Task: estimate the RPBE result for L11 NiCu (101̄0) in R3̄m (5.0 Å thick).
Answer: theoretical band-gap energy 0.0 eV

Q: What does GGA-PBE give for the (11-20) surface of In3AsSb2 in P3m1 (4.5 Å film)?
A: The electron affinity χ is 3.7 eV.

Q: What does MACE-MPA-0 (machine-learned potential) give for BaScGa₈ (010) in C2/m (6.9 Å thick)?
A: The E_surf is 0.6 J m⁻².

Task: estimate the revPBE result for neutral antisite zirconium on the hafnium sublattice in ordered Hf₀.₅Zr₀.₅W₂ in F4̄3m (simulation box of 24 atoms).
Answer: DOS within ~0.4 eV of EF 0.484 states/eV per atom

Task: estimate the GGA-PBEsol result for PtNiSi₂ in Pmc2₁.
Answer: atomic volume 13 Å^3/atom

Q: What does HSE give for the (11-20) surface of Pb2STe in R-3m (8.7 Å film)?
A: The ionization potential (IP) is 5.0 eV.

Task: estimate the PW91 result for a neutral germanium monovacancy (site 3 of 3) in ordered Si₀.₅Ge₁.₅N₂O in P1 (30-atom supercell, elemental reference states) (remark: doubtful: it includes the strain energy of another functional's geometry).
Answer: ΔEf 8.7 eV

Q: What does optB88-vdW give for the (11-20) surface of InAlO3 in R3c (7.7 Å film)?
A: The ionization potential (IP) is 6.8 eV.

Q: What does SevenNet-l3i5+D3(BJ) (machine-learned potential) give for rock-salt ZnO in Fm-3m?
A: The atomic volume is 10 Å^3/atom.
In the lab, ZnO (P63mc) shows a volume of 11.80 Å³/atom (diffraction).

Task: estimate the vdW-DF-cx result for a two-dimensional (2D) nanosheet of lead bromide.
Answer: theoretical band-gap energy 3.0 eV

Q: What does BLYP give for vanadium nitride in P6₃mc?
A: The DOS within ~0.2 eV of EF is 0.615 states/eV per atom and the Fermi-surface average of vF is 2.095 10⁵ m/s.

Q: What does rev-vdW-DF2 give for CoRuGeSi (110) in P4mm (8.8 Å thick)?
A: The DOS within ~0.2 eV of EF is 0.889 states/eV per atom.

Q: What does PBE0 give for N substituting for O (next to 3 In and 1 Zn) in CdZnIn4O8 in I-4m2 (1 in 16) (remark: doubtful: the run may have ended in a false, metastable or unconverged electronic or spin state)?
A: The theoretical largest energy gap near the Fermi level is 0.422 eV, the theoretical energy separation between the highest filled and lowest empty states is 0.000 eV, the total spin magnetic moment of the cell is 1 Bohr magnetons and the highest spin moment of any atom is 0.554 Bohr magnetons.

Task: estimate the GGA-PBEsol result for ordered Ge₁.₅SnSi₀.₅N₄ in Pm (remark: doubtful).
Answer: hole effective mass (harmonic mean over directions) 3.733 m_0

Task: estimate the PBE+D3(BJ) result for neutral antisite gallium on the aluminum sublattice in ordered Ga₀.₅Al₀.₅P₀.₇₅As₀.₂₅ in Pmm2 (32-atom supercell, elemental reference states) (remark: doubtful: it includes the strain energy of another functional's geometry).
Answer: ΔEf 0.3 eV

Task: estimate the GGA-PBE result for a sheet of Mo2SeSTe2 (remark: doubtful: the cell and its end members may not have kept one structure).
Answer: enthalpy of mixing from the two-dimensional end members MoSTe and MoSeTe of the same structure type -2.750 meV/atom

Task: estimate the WC result for the (001) surface of CrB in Cmcm (8.7 Å film).
Answer: theoretical band-gap energy 0.0 eV
Experimentally, bulk CrB (orthorhombic, Bf type, Cmcm) has a band gap of 0 eV (metallic, no gap).

Q: What does PET-OMat-S (machine-learned potential) give for the (010) surface of VTaO4 in Cmmm (13.5 Å film)?
A: The E_surf is 0.5 J m⁻².

Task: estimate the r²SCAN result for Sc₂OSeTe (112̄0) in R3m (5.5 Å thick).
Answer: ionization potential (IP) 5.3 eV

Task: estimate the GGA-PBE result for a (11-20) film of KCaCO3F (about 8 Å thick).
Answer: electron affinity χ 1.8 eV

Q: What does GGA-PBE give for ordered In₀.₅Al₀.₃₇₅Ga₀.₁₂₅P₀.₇₅As₀.₂₅ in Pm?
A: The mean bond length at the Ga site for 4-fold coordination is 2.451 Å and the mean bond length at the Al site for 4-fold coordination is 2.442 Å.

Q: What does r²SCAN give for Na₃Ag₂Cl₅ (010) in Immm (11.0 Å thick)?
A: The electron affinity χ is 2.8 eV.

Q: What does GGA-PBE give for fcc titanium (001) (8.1 Å thick) (remark: doubtful: it includes the strain energy of another functional's geometry)?
A: The E_surf is 1.6 J m⁻².
When Ti (P63/mmc) is measured, the mean surface energy is 1.7 J/m².

Task: estimate the HSE06@PBE result for A-type lutetium oxide (0001) in P3̄m1 (11.4 Å thick).
Answer: ionization potential (IP) 8.0 eV